Al3PAs2 [P3m1] by DFT (PBEsol) (remark: without LO-TO splitting) → highest zone-center phonon frequency 426 cm-1
CaCdCl4, sheet, -1.5% uniaxial strain in its plane, at right angles to a shortest lattice vector by DFT (PBE) (remark: without LO-TO splitting) → highest zone-center phonon frequency 269 cm-1
monoclinic HfNbO₈V₂ [P2] by PET-OMat-S (machine-learned potential) (remark: without LO-TO splitting) → highest zone-center phonon frequency 779 cm-1
trigonal Mg₂Se₃Sn [P3̄m1] by DFT (PBE) (remark: without LO-TO splitting) → highest zone-center phonon frequency 287 cm-1
orthorhombic BaO₆Sc₂Ti [Imm2] by rigid-ion Morse (force field) (remark: without LO-TO splitting) → highest zone-center phonon frequency 872 cm-1
monoclinic ordered Al₀.₇₅Ga₀.₂₅N [Pm] by PET-MAD-S 1.6 (machine-learned potential) (remark: without LO-TO splitting) → highest zone-center phonon frequency 742 cm-1
orthorhombic CNNb₂ [Pmm2], (100)-plane biaxial strain: +1% by SevenNet-l3i5 (machine-learned potential) (remark: without LO-TO splitting) → highest zone-center phonon frequency 587 cm-1
cubic Ag₃Al [Fm3̄m] by MACE-MPA-0 (machine-learned potential) (remark: without LO-TO splitting) → highest zone-center phonon frequency 192 cm-1
cubic GaLa₂O₆Sc [Fm3̄m] by MACE-MPA-0 (machine-learned potential) (remark: without LO-TO splitting) → highest zone-center phonon frequency 777 cm-1
ordered InSe₀.₅S₀.₅, 2D slab, uniaxial strain of +4% in the sheet plane, transverse to the shortest primitive vector, no Poisson relaxation by MACE-MPA-0 (machine-learned potential) (remark: without LO-TO splitting) → highest zone-center phonon frequency 257 cm-1
GaSb, +1.6% axial strain along [001] at fixed cross-section by DFT (PBEsol) (remark: without LO-TO splitting) → highest zone-center phonon frequency 218 cm-1; vs measured: GaSb (F-43m): highest zone-centre phonon 226 cm⁻¹ (by Raman scattering, on a bulk sample)
Al7GaP4As4 [Pmm2] by PET-OMAD-S (machine-learned potential) (remark: without LO-TO splitting) → highest zone-center phonon frequency 411 cm-1